Pd9Au2Ag (space group P4/mmm, no. 123) | PET-OMAD-S (machine-learned potential) | energy of formation: 0.0 eV per atom
Mo2Cr(0001) (space group P-3m1, no. 164), 13.2 Å thick | LDA | density of states within about 0.2 eV of the Fermi level: 0.910 states/eV per atom
In4Ga2PAs5 (space group Pm), neutral As vacancy (site 3 of 5), 24-atom cell | PBEsol (remark: doubtful) | net spin moment of the cell: 0.405 μB | largest spin moment on one atom: 0.042 μB
PdCu4 (space group C2/m, no. 12) | MEAM (force field) | volume: 12 Å³ per atom [measured: PdCu4 (P42/m): volume = 12.44 Å³/atom (diffraction)]
Ba4Hf3TiO12 (space group Amm2), neutral Hf-on-Ba antisite (site 1 of 2), 40-atom cell | PBEsol | mean outward shift of the defect site's first shell of neighbours: -0.092 Å | largest shift of a host atom: 0.690 Å
SrRuRhSi2(100) (space group I-4m2, no. 119), 4.2 Å thick | r²SCAN | density of states within about 0.2 eV of the Fermi level: 0.665 states/eV per atom
Mg2InN(11-20) (space group R-3m, no. 166), 6.4 Å thick | PBEsol | surface energy: 1.2 J/m²
GaAlAsSb(100) (space group Pmm2, no. 25), 18.8 Å thick | r²SCAN | calculated smallest direct gap: 0.922 eV